formula & space group & system & theory & remark & result & expt. \\
\hline
TaCoIr & No. 12 & - & r2SCAN & - & quadrupole coupling size (Ir) 154 MHz; highest NQR line (Ir) 80.0 MHz & - \\
AgCuIn$_2$Se$_4$ & No. 82 & - & GW (G₀W₀@HSE06) & - & calculated least direct gap 1.11 eV; calculated band gap with spin-orbit coupling 1.08 eV; calculated least direct gap with spin-orbit coupling 1.08 eV & AgCuIn2Se4 (alloy, I-42d): band gap 1.09 eV (film, 300 K, optical transmission), band gap 1.14 eV (film, optical absorption) \\
Rb$_2$IrNb$_3$O$_{12}$ & No. 166 & Mössbauer signal from 193Ir nuclei & r2SCAN & - & quadrupole splitting (Ir) -2.41 mm/s; field gradient Vzz (Ir) -15.7 ×10²¹ V/m²; field gradient's asymmetry (Ir) 0.00 & - \\
NaCaIrH$_6$ & No. 216 & positive charge carriers (holes) & HSE06+SOC & The holes are so heavy that they may hop rather than move in bands, which the calculation assumes & highest power factor over relaxation time (300 K) 7.7 ×10¹⁰ W/(m K² s); highest power factor over relaxation time (600 K) 6.2 ×10¹⁰ W/(m K² s); highest power factor over relaxation time (900 K) 6.7 ×10¹⁰ W/(m K² s) & - \\
Ca$_3$HfZr$_2$N$_6$ & No. 12 & niobium incorporated on the hafnium sublattice, optimal growth conditions for forming the defect & r2SCAN with HSE06 band edges & further charges may be stable & formation energy with Fermi level in mid gap -0.73 eV & - \\
RbNaBiF$_6$ & No. 163 & - & r2SCAN & - & net magnetic moment 0.00 μB/atom & - \\
Sr$_2$Au$_2$In$_3$ & No. 12 & - & r2SCAN & - & quadrupole coupling size (Au) 142 MHz; highest NQR line (Au) 74.6 MHz & - \\
BiScO$_3$ & No. 15 & zirconium incorporated on the scandium sublattice, crystallographic site 4e at (0, 0.25, 0.25), synthesis conditions most favoring the defect & r2SCAN with HSE06 band edges & - & formation energy with Fermi level at valence band top (charge 0) 1.22 eV & - \\
Ca$_3$Al$_2$Ge$_3$O$_{12}$ garnet & - & T/K = 600 & r2SCAN & - & frequency below which heat is carried (50%) 62 cm-1; frequency below which heat is carried (90%) 159 cm-1 & - \\
Bi$_6$IrO$_{12}$ & No. 148 & - & r2SCAN & - & quadrupole coupling size (Ir) 88.7 MHz; highest NQR line (Ir) 44.3 MHz & - \\
Sc$_4$FeRu & No. 123 & - & r2SCAN+SOC & - & orbital moments (spins along c, Fe) 0.045 μB; orbital moments (spins along a, Fe) 0.047 μB & - \\
K2PaNpSe4 & P2/m & - & r2SCAN+rVV10 & - & electrons per atom (filled shells, Np 5f) 4.2; band centre from the Fermi level (filled shells, Np 5f) -1.38 eV; electrons per atom (filled shells, Se 4p) 4.7; band centre from the Fermi level (filled shells, Se 4p) -3.79 eV & - \\
MnNi$_9$Al$_2$ & No. 123 & - & r2SCAN+SOC & - & orbital moments (spins along c, Mn) 0.013 μB; orbital moments (spins along a, Mn) 0.013 μB & - \\
LaPdAuSn & No. 187 & Mössbauer signal from 197Au nuclei & r2SCAN & - & quadrupole splitting (Au) -0.83 mm/s; field gradient Vzz (Au) -7.85 ×10²¹ V/m²; field gradient's asymmetry (Au) 0.00 & - \\
Hg$_2$SnF$_8$ & No. 12 & - & r2SCAN & - & field gradient Vzz (Hg) -15.6 ×10²¹ V/m²; field gradient's asymmetry (Hg) 0.94; quadrupole coupling size (Hg) 146 MHz; highest NQR line (Hg) 83.2 MHz & - \\
epsilon-Zn(OH)$_2$ & - & - & r2SCAN & - & rms displacement along one axis at 0 K (Zn) 0.047 Å; rms displacement along one axis at 0 K (O) 0.064 Å; rms displacement along one axis at 0 K (H) 0.126 Å & - \\
TaS2 on AlGaN2(0001) & - & - & r2SCAN & - & interface energy 0.77 J/m² & - \\
fibrous red phosphorus (P) & - & electron carriers & HSE06+SOC & - & highest power factor over relaxation time (600 K) 24 ×10¹⁰ W/(m K² s); highest power factor over relaxation time (900 K) 28 ×10¹⁰ W/(m K² s) & - \\
MnPd$_5$Cu$_4$ & No. 123 & - & r2SCAN+SOC & - & orbital moments (spins along c, Mn) 0.015 μB; orbital moments (spins along a, Mn) 0.013 μB & - \\
HfAuZn$_3$ & No. 62 & Mössbauer signal from 197Au nuclei & r2SCAN & - & quadrupole splitting (Au) 2.52 mm/s; field gradient Vzz (Au) 22.1 ×10²¹ V/m²; field gradient's asymmetry (Au) 0.68 & - \\
Sr$_2$Bi$_2$O$_2$Se$_3$ & No. 12 & antisite oxygen on the selenium sublattice, 4i site at (0.37, 0, 0.29), under the growth conditions most favorable for the defect & r2SCAN with HSE06 band edges & further charges may be stable & formation energy with Fermi level in mid gap 0.69 eV & - \\
kieserite-type MgSeO$_4$·H$_2$O & - & T/K = 300 & r2SCAN & - & lattice thermal conductivity within one 100 nm grain (a) 4.3 W/(m K); lattice thermal conductivity within one 100 nm grain (b) 3.8 W/(m K); lattice thermal conductivity within one 100 nm grain (c) 3.6 W/(m K) & - \\
Ba4PtSn & C2/c & - & r2SCAN & - & field gradient Vzz (Pt) 17.8 ×10²¹ V/m²; field gradient's asymmetry (Pt) 0.80; field gradient Vzz (Sn) 8.68 ×10²¹ V/m²; field gradient's asymmetry (Sn) 0.40 & - \\
Tl$_3$Fe$_2$S$_4$ & No. 62 & - & r2SCAN & - & Neel temperature 137 K; magnon bandwidth 125 meV & Néel temperature 90 K (orthorhombic, Moessbauer spectroscopy) \\
TaWIr$_2$ & No. 123 & Mössbauer signal from 193Ir nuclei & r2SCAN & - & quadrupole splitting (Ir) -0.37 mm/s; field gradient Vzz (Ir) -2.29 ×10²¹ V/m²; field gradient's asymmetry (Ir) 0.56 & - \\
Sb2Te2S & R-3m & electrons & HSE06+SOC & - & highest power factor over relaxation time (300 K) 3.4 ×10¹⁰ W/(m K² s); highest power factor over relaxation time (600 K) 18 ×10¹⁰ W/(m K² s); highest power factor over relaxation time (900 K) 43 ×10¹⁰ W/(m K² s) & - \\
K6Na3GaSb4 & P63/mmc & Ga on Na's site & DD-RSH-CAM & further charges may be stable & transition level above valence band (+2/0) 0.86 eV; transition level below conduction band (+2/0) 0.86 eV & - \\
Sr3AuSi2 & Pnma & - & r2SCAN & - & field gradient Vzz (Au) 48.0 ×10²¹ V/m²; field gradient's asymmetry (Au) 0.04; quadrupole coupling size (Au) 635 MHz; highest NQR line (Au) 317 MHz & - \\
Ti$_2$VZn & No. 123 & - & r2SCAN & - & Neel temperature 309 K; mean field temperature 614 K; Curie Weiss temperature -329 K; magnon bandwidth 287 meV; fastest magnon speed 35 km/s & - \\
La4Mn3RuSi4 & P-4m2 & - & r2SCAN+SOC & - & orbital moments (spins along c, Ru) 0.028 μB; orbital moments (spins along a, Ru) 0.008 μB & - \\
Mg$_3$IrPd$_2$In$_3$ & No. 189 & - & r2SCAN & - & field gradient Vzz (Ir) 14.6 ×10²¹ V/m²; field gradient's asymmetry (Ir) 0.00 & - \\
CuMgO2 & No. 141 & - & r2SCAN & - & rms displacement at 298 K (Cu, c) 0.093 Å; rms displacement at 298 K (Cu, perpendicular to c) 0.060 Å; rms displacement at 298 K (Mg, c) 0.085 Å; rms displacement at 298 K (Mg, perpendicular to c) 0.060 Å; rms displacement at 298 K (O, c) 0.091 Å & - \\